First-principles data

compound  space group  functional  result  experimental value
Rb2SrOsO6  Fm-3m, cubic  r²SCAN  static dielectric constant ε_0 13.7  -
MoGeC2  P3m1, trigonal  MS1  DOS within ~0.2 eV of E_F 0.422 states/eV per atom  -
MgZn5S4Se2  P3m1  PBEsol  heat of formation -0.86 eV atom⁻¹  -
Sn3Si6C  Imm2, orthorhombic  HSE06  DOS within ~0.2 eV of E_F 0.093 states/eV per atom; Voigt–Reuss–Hill shear modulus 51.82 GPa; Young's modulus (Voigt–Reuss–Hill average) 128.9 GPa; VRH Poisson's ratio 0.244; empirically estimated Vickers hardness 7.824 GPa; longitudinal wave speed c_L in a polycrystal 6.098 km/s  -
K2Li4BiAs  Pmm2, orthorhombic  PET-MAD-S 1.6 (machine-learned potential)  atomic volume 25.8 Å³ per atom  -
W2IrPt  Pmm2, orthorhombic  PET-OMat-S (machine-learned potential)  heat of formation -0.28 eV atom⁻¹  -
BeCdSi2Bi4  I-4, tetragonal  PET-OMat-S (machine-learned potential)  elastic stiffness constant C44 24.91 GPa; VRH Poisson's ratio 0.295; longitudinal wave speed c_L in a polycrystal 3.165 km/s; polycrystalline transverse sound velocity 1.706 km/s; Debye temperature from elastic constants 179.6 K  -
KYS2  R-3m, rhombohedral  PBE0-1/3  calculated VBM–CBM gap 4.63 eV  KYS2 (R-3m): optical gap = 4.01 eV (at room temperature, from photoluminescence excitation spectra, on an Eu-doped single crystal)